First-principles data

compound & space group & case & functional & remark & result & expt. \\
\hline
In2PdNi2 & No. 156 & - & GGA-PBEsol & - & density 9.332 g/cm³; mean distance to the nearest neighbour 2.532 Å; lattice constant a 4.230 Å; lattice constant c 5.206 Å; mean distance from the Pd site to its 11 nearest neighbours 2.768 Å & - \\
RuCaBaBO6 & No. 216 & - & HSE & not the ground state & density 6.125 g/cm³; mean distance to the nearest neighbour 1.968 Å; lattice constant a 7.476 Å; mean distance from the B site to its 6 nearest neighbours 1.775 Å & - \\
sinoite (Si2N2O) & - & - & GGA-PBEsol & - & density 2.772 g/cm³; mean distance to the nearest neighbour 1.671 Å; lattice constant a 8.931 Å; lattice constant b 5.521 Å; lattice constant c 4.868 Å; mean distance from the Si site to its 4 nearest neighbours 1.706 Å & density 2.84 g/cm³ (sinoite), a = 8.871, b = 5.491, c = 4.85 Å (diffraction, on the paper's own axes) \\
PdCo2Fe2Ni2 & No. 6 & Pm chemical order, 42% hetero-pairs & GGA-PBEsol & - & density 9.467 g/cm³; mean distance to the nearest neighbour 2.471 Å; lattice constant a 4.364 Å; lattice constant b 2.545 Å; lattice constant c 14.41 Å; β of the conventional cell 96.33 ° & - \\
C6F6 & No. 14 & - & HSE06+D3 & - & density 2.072 g/cm³; mean distance to the nearest neighbour 1.331 Å; lattice constant a 5.973 Å; lattice constant b 4.780 Å; lattice constant c 10.56 Å; β of the conventional cell 98.54 ° & C6F6 (phase not stated): density 2.7 g/cm³ \\
Zn6Co3Ta2Hf & No. 35 & - & r²SCAN & - & density 10.93 g/cm³; mean distance to the nearest neighbour 2.538 Å; lattice constant a 4.127 Å; lattice constant b 12.41 Å; lattice constant c 6.582 Å; mean distance from the Co site to its 13 nearest neighbours 2.700 Å & - \\
CaGeC2O6 & No. 148 & - & r²SCAN & - & density 3.175 g/cm³; mean distance to the nearest neighbour 1.504 Å; lattice constant a 4.998 Å; lattice constant c 16.88 Å; mean distance from the Ge site to its 6 nearest neighbours 2.343 Å & - \\
Na2N2F & No. 12 & - & r²SCAN & - & density 2.489 g/cm³; mean distance to the nearest neighbour 1.855 Å; lattice constant a 6.055 Å; lattice constant b 3.286 Å; lattice constant c 6.791 Å; β of the conventional cell 113.3 ° & - \\
K2O & No. 166 & - & r2SCAN+D3(BJ) & - & density 2.328 g/cm³; mean distance to the nearest neighbour 2.651 Å; lattice constant a 4.230 Å; lattice constant c 26.02 Å; mean distance from the K site to its 3 nearest neighbours 2.656 Å & K2O (CaF2 type, Fm-3m): density 2.32 g/cm³ \\
TiCrH5 & No. 71 & - & r²SCAN & - & density 2.712 g/cm³; mean distance to the nearest neighbour 1.715 Å; lattice constant a 3.365 Å; lattice constant b 5.429 Å; lattice constant c 7.031 Å; mean distance from the H site to its first shell of neighbours 1.744 Å & - \\
LaFe7O12 & Im-3 & - & GGA-PBEsol & - & density 6.535 g/cm³; mean distance to the nearest neighbour 1.912 Å; lattice constant a 7.159 Å; mean distance from the Fe site to its first shell of neighbours 1.896 Å & - \\
Cu2Pd5 & C2/m & - & r²SCAN & - & density 11.10 g/cm³; mean distance to the nearest neighbour 2.655 Å; lattice constant a 8.540 Å; lattice constant b 3.820 Å; lattice constant c 6.121 Å; β of the conventional cell 99.00 ° & - \\
Ag3LiNa2C6 & No. 155 & - & HSE & - & density 3.033 g/cm³; mean distance to the nearest neighbour 1.758 Å; lattice constant a 7.308 Å & - \\
Zr3Hf3Ge2Si & No. 189 & - & r²SCAN & - & density 9.212 g/cm³; mean distance to the nearest neighbour 2.779 Å; lattice constant a 7.374 Å; lattice constant c 3.760 Å; mean distance from the Zr site to its 12 nearest neighbours 3.044 Å & - \\
Ta2TiMo5 & I4/mmm & - & r²SCAN & - & density 11.46 g/cm³; mean distance to the nearest neighbour 2.744 Å; lattice constant a 4.505 Å; lattice constant c 12.70 Å; mean distance from the Ti site to its 8 nearest neighbours 2.741 Å & - \\
Cr2Ru5Rh5 & P4mm & P4mm order with 62% unlike pairs & r²SCAN & - & density 11.69 g/cm³; mean distance to the nearest neighbour 2.622 Å; lattice constant a 3.761 Å; lattice constant c 11.28 Å & - \\
Ni2YGe2 & No. 139 & - & r²SCAN & - & density 7.343 g/cm³; mean distance to the nearest neighbour 2.494 Å; lattice constant a 4.041 Å; lattice constant c 9.737 Å; mean distance from the Ni site to its 4 nearest neighbours 2.337 Å & a = 4.042, c = 9.776 Å (ThCr2Si2 type) \\
Ag2MgSiS4 & Pmn21 & - & r²SCAN & - & density 3.814 g/cm³; mean distance to the nearest neighbour 2.266 Å; lattice constant a 7.546 Å; lattice constant b 7.010 Å; lattice constant c 6.524 Å; mean distance from the Mg site to its 4 nearest neighbours 2.465 Å & - \\
Hf8Ru3Pd & P4/mmm & - & GGA-PBEsol & - & density 13.99 g/cm³; mean distance to the nearest neighbour 2.796 Å; lattice constant a 3.228 Å; lattice constant c 20.93 Å; mean distance from the Hf site to its 14 nearest neighbours 3.078 Å & - \\
PbZnCu2S4 & No. 40 & - & r²SCAN & - & density 5.327 g/cm³; mean distance to the nearest neighbour 2.344 Å; lattice constant a 7.665 Å; lattice constant b 7.981 Å; lattice constant c 10.76 Å; mean distance from the Pb site to its 4 nearest neighbours 2.624 Å & - \\
USi3 & Pm-3m & - & GGA-PBEsol & - & density 8.466 g/cm³; mean distance to the nearest neighbour 2.817 Å; lattice constant a 3.984 Å; mean distance from the Si site to its 12 nearest neighbours 2.817 Å & density 8.15 g/cm³ (cubic, theoretical density), a = 4.035 Å (Cu3Au type) \\
TaTi3C2Al2 & No. 25 & - & r²SCAN & - & density 5.642 g/cm³; mean distance to the nearest neighbour 2.319 Å; lattice constant a 3.021 Å; lattice constant b 5.665 Å; lattice constant c 6.923 Å; mean distance from the Al site to its 10 nearest neighbours 2.905 Å & - \\
AuCd2AlTe4 & I-42m & - & GGA-PBEsol & - & density 6.264 g/cm³; mean distance to the nearest neighbour 2.694 Å; lattice constant a 6.341 Å; lattice constant c 12.65 Å; mean distance from the Au site to its 4 nearest neighbours 2.726 Å & - \\
PtIn2 & No. 140 & - & r²SCAN & - & density 11.47 g/cm³; mean distance to the nearest neighbour 2.833 Å; lattice constant a 6.648 Å; lattice constant c 5.565 Å; mean distance from the Pt site to its 10 nearest neighbours 2.843 Å & PtIn2 (damiaoite, Fm-3m): density 10.94 g/cm³ (given as specific gravity) \\